Simulation summary

Crystal & Symmetry & Case & measured & Functional & Atomic volume [Å³/atom] \\
\hline
K4CuAgP2 & C2/m, #12 & ε_biax = +0.5% in the (100) plane & - & DFT (PBEsol) & 26 \\
Nb3ZrCN3 & Pm, #6 & ε_biax = +2.4% in the (001) plane & - & CHGNet 0.3.0 (machine-learned potential) & 12 \\
Ga5InN6 & P2/m & - & - & DFT (PBE) & 11 \\
W2Mo2S7Se & P3m1, #156 & - & - & PBE+D3(BJ) & 18 \\
TaNbCo6 & P-6m2 & +1.5% uniaxial strain along [11-20] & - & PET-OMat-S (machine-learned potential) & 12 \\
zinc blende cadmium sulphide & F-43m, #216 & - & volume = 24.81 Å³/atom (diffraction) & PET-OMAD-S (machine-learned potential) & 25 \\
AgHP2O6 & R32 & - & - & PBE+D3(BJ) & 8 \\
BaAl4 & I4/mmm & - & - & SevenNet-l3i5 (machine-learned potential) & 24 \\
Y2Sc3N5 & C2/m & - & - & DFT (PBE) & 13 \\
NbW2MoS5Te3 & Pm, #6 & ε_biax = -1% in the (001) plane & - & DFT-LDA & 20 \\
CuAu-ordered Ga2AsP & P-4m2 & - & - & r2SCAN+D3(BJ) & 21 \\
LiH & Fm-3m & - & volume = 8.45 Å³/atom (diffraction) & SevenNet-l3i5 (machine-learned potential) & 8 \\
VW2Ge3Si3 & Cm, #8 & ε_biax = -1.5% in the (001) plane & - & PET-MAD-S 1.6 (machine-learned potential) & 14 \\
pyrophanite (MnTiO3) & R-3 & -3% biaxial strain in the (0001) plane & unstrained MnTiO3 (R-3): volume = 10.89 Å³/atom (diffraction) & r2SCAN meta-GGA & 10 \\
Ag2HgSnSe4 & I-42m, #121 & - & Ag2HgSnSe4 (Pmn21): volume = 27.13 Å³/atom (diffraction) & vdW-DF-C09 & 28 \\
MnP-type iron monophosphide & Pnma, #62 & ε_biax = -3% in the (010) plane & unstrained FeP (Pnma): volume = 11.80 Å³/atom (diffraction) & DFT (PBE) & 11 \\